Calculated properties

compound & symmetry & method & remark & result & lab value \\
\hline
ordered Co2Ge0.5Si0.5 & P-6m2 & GGA-PBE & - & near-Fermi-level density of states (DOS, window half-width ≈ 0.2 eV) 1.007 states/eV per atom & - \\
YMn2O4 & C2/c & r²SCAN+rVV10 & not the ground state; doubtful: it includes the strain energy of another functional's geometry & heat of formation -2.67 eV/atom & - \\
wurtzite GaSb & - & GGA-PBEsol & - & ρ 5.568 g/cm³; average nearest-neighbor distance 2.644 Å; cell parameter a 4.309 Å; cell parameter along the c axis 7.103 Å; average distance from the Sb site to its 4 nearest neighbors 2.647 Å & GaSb (zincblende, F-43m): density = 5.6 g/cm³ (300 K) \\
potassium sulfide (KS) & P-62m & GGA-PBE & - & volume 31.5 Å³/atom & - \\
PbFCl-type LaOCl & - & GGA-PBEsol & - & volume 19.2 Å³/atom & volume = 19.47 Å³/atom (293 K, diffraction) \\
ordered Ta0.5Nb0.5W2.5Mo0.5 & R3m & r²SCAN+rVV10 & doubtful & near-Fermi-level density of states (DOS, window half-width ≈ 0.2 eV) 0.360 states/eV per atom & - \\
BaSrIn4As4 & P-3m1 & PET-OMat-S (machine-learned potential) & - & heat of formation -0.61 eV/atom & - \\
SnHf3O8 & Immm & GGA-PBE & - & electron effective mass 0.49 mₑ & - \\